Simulation summary

Tm2Ir9B6 (P6/mmm, No. 191)
functional: DFT-r2SCAN
average volume per atom: 13.7 Å3/atom

FeGa2Se4 (P-42m, No. 111)
functional: DFT-HSE06
calculated Eg^dir: 2.09 eV
calculated band gap with SOC: 2.09 eV

CdAsP (Pna2_1, No. 33)
functional: DFT-HSE06
calculated band-gap energy: 1.83 eV

ScInTe3 (Cmc2_1, No. 36)
functional: r²SCAN+rVV10
calculated Eg^dir: 0.85 eV

BaSn3S4 (P2_1/c, No. 14)
functional: r²SCAN+rVV10
shear modulus G: 18 GPa
Young's modulus: 47 GPa

Bi5O7(NO3) (P21/c)
functional: DFT-r2SCAN
average volume per atom: 16.6 Å3/atom
measured: volume = 16.52 Å³/atom (210 K, diffraction)

VFeCo4Ga2 (R-3m, No. 166)
functional: DFT-r2SCAN
heat of formation: -0.28 eV/atom

NbMo4(010) (C2/m, No. 12)
functional: DFT-r2SCAN
specific surface energy: 2.92 J/m2

CaAg2Ga(001) (Pnma, No. 62)
functional: DFT-r2SCAN
work function φ: 3.38 eV

BaSiTeO6 (P312, No. 149)
functional: DFT-r2SCAN
bulk modulus B0: 117 GPa

BeGa2O4 (P21/m)
functional: DFT-HSE06
calculated band-gap energy: 4.68 eV

Ruddlesden–Popper Sr3Ti2O7 (I4/mmm)
functional: DFT-r2SCAN
bulk modulus B0: 154 GPa

AgMg2GaTe4 (I-42m, No. 121)
functional: HSE06 with independent particles
HSE06 high-frequency dielectric constant in the independent-particle approximation: 6.32
α_HSE06(248 nm): 74.73 per μm

LiVO3 (lithium metavanadate) (R3c, No. 161)
functional: DFT-r2SCAN
wavenumber of the softest optical phonon: 184 1/cm
width of the negative-permittivity region between 770 and 1250 cm⁻¹: 99.2 1/cm

BeAu2GeSe4 (I-4, No. 82)
functional: DFT-r2SCAN
net magnetization: 0.00 Bohr magnetons per atom

ScCoGa3 (Pm-3m, No. 221)
functional: DFT-r2SCAN
heat of formation: -0.47 eV/atom

β-nickelous oxalate
functional: r²SCAN+U
average volume per atom: 9.8 Å3/atom

MgZn4O5 (Cmc2_1, No. 36), temperature: 300
functional: DFT-HSE06
lattice part of the thermal conductivity parallel to c at 300 K (Boltzmann transport theory, HSE06 hybrid DFT): 32.35 W m-1 K-1

RbTlTiO3 (Cmcm)
functional: r²SCAN+rVV10
bulk modulus B0: 46 GPa

Zr2AlN MAX phase, element: Al
functional: r²SCAN, harmonic
lowest Γ-point optical phonon frequency (r2SCAN, negative if imaginary): 78 1/cm
highest Γ-point phonon frequency without LO-TO splitting (r2SCAN): 512 1/cm
ω_min at cell-doubling q-points (r2SCAN, negative if imaginary): 50 1/cm
largest-magnitude imaginary frequency in the r2SCAN phonon spectrum (shown as negative, 0 if none): 0 1/cm
highest r2SCAN phonon frequency: 525 1/cm
first moment of the normalized r2SCAN phonon density of states: 272 1/cm

Rb3BS3 (P21/c)
functional: DFT-r2SCAN
bulk modulus B0: 17 GPa

Bi2CuFeO6 (P2_1/c, No. 14)
functional: r²SCAN+U
bulk modulus B0: 169 GPa

Ta6Nb5Rh (Immm)
functional: DFT-PBEsol
net magnetization: 0.00 Bohr magnetons per atom

Sr2YNbO6 (strontium yttrium niobate) (Fm-3m, No. 225)
functional: r²SCAN+rVV10
bulk modulus B0: 154 GPa